Task: estimate the MACE-MPA-0 (machine-learned potential) result for GeZr2O6 [C2].
Answer: average volume per atom 21.5 Å3/atom

Q: What does HSEsol give for HfGeO4 [P-4m2]?
A: The computed min. direct gap is 2.357 eV.

Q: What does PET-OMat-S (machine-learned potential) give for Co4MgO5 [I-4m2]?
A: The arithmetic mean of the Voigt and Reuss shear moduli is 36.24 GPa, the Hill-averaged Young's modulus is 98.97 GPa, the elastic stiffness constant C11 is 188.2 GPa, the elastic stiffness constant C12 is 69.16 GPa, the elastic stiffness constant C13 is 111.8 GPa and the elastic stiffness constant C33 is 141.3 GPa.

Q: What does PBE+D3(BJ) give for NbMo3S4Se4 [P3m1]?
A: The lattice parameter a is 3.242 Å, the c-axis lattice parameter is 24.71 Å, the calculated density is 6.091 g cm⁻³, the mean NN distance is 2.470 Å, the shortest Nb nearest-neighbour distance is 2.560 Å and the distance from niobium to the furthest atom in its first coordination sphere is 2.564 Å.

Q: What does LDA give for omeiite (OsAs2) [Pnnm]?
A: The lowest Γ-point phonon frequency excluding acoustic modes (imaginary reported as negative) is 130.4 cm⁻¹.

Task: estimate the PBE result for CdAuLu6 [Pm-3] (at a pressure of 6 GPa).
Answer: average volume per atom 23.6 Å3/atom

Task: estimate the HSE06 result for ordered AlSe0.75S0.25 [P3m1] ((0001)-plane biaxial strain: -0.5%).
Answer: computed min. direct gap 3.195 eV

Task: estimate the PBE result for Ti2PbBaO6 [Pmm2] (remark: doubtful).
Answer: electron effective mass 0.67 mₑ

Task: estimate the HSE06 result for Cr2SbTe [P-6m2] (-2.4% biaxial strain in the (0001) plane).
Answer: largest single-site spin moment (m_max) 3.741 Bohr magnetons

Q: What does PBEsol give for Li6CSe [R-3m]?
A: The calculated density is 2.384 g cm⁻³, the mean NN distance is 2.183 Å, the lattice parameter a is 4.010 Å, the c-axis lattice parameter is 19.90 Å and the avg. 1NN shell distance (Li site) is 2.331 Å.

Q: What does PBEsol give for Fe2RuScO6 [R3] (applied [0001]–[11-20] shear of +0.75%) (remark: doubtful)?
A: The density of states N(E) averaged over approximately E_F ± 0.2 eV is 0.397 states/eV per atom and the spin polarization around the Fermi energy is -66.84 %.

Q: What does r2SCAN give for W3TiCN3 [P3m1]?
A: The density of states N(E) averaged over approximately E_F ± 0.2 eV is 0.399 states/eV per atom.

Q: What does LDA give for TaVLi2O6 [R3]?
A: The formation energy is -2.91 eV/atom.

As measured, LaScO3 (Pnma) has a band gap of 6.0 eV (onset of optical conductivity).
Task: estimate the r2SCAN+rVV10 result for orthorhombic lanthanum scandate [Pnma].
Answer: computed VBM–CBM gap 4.56 eV

Q: What does r2SCAN+rVV10 give for ordered Sn0.25Ge0.25Si0.5O2 [C2] (uniaxially strained by +0.8% along [100])?
A: The m_h* (harmonic average over directions) is 2.959 mₑ, the E(ε) − E(0) is 0.004 meV per atom and the tension-positive uniaxial stress is 0.241 GPa.

Q: What does PET-MAD-S 1.6+D3(BJ) (machine-learned potential) give for cubic CsPbF3 [Pm-3m] (at 2 GPa)?
A: The arithmetic mean of the Voigt and Reuss shear moduli is 19.19 GPa, the Hill-averaged Young's modulus is 51.52 GPa, the elastic stiffness constant C11 is 119.9 GPa, the elastic stiffness constant C12 is 21.74 GPa, the elastic stiffness constant C44 is 8.99 GPa and the Voigt-Reuss-Hill Poisson ratio ν_VRH is 0.342.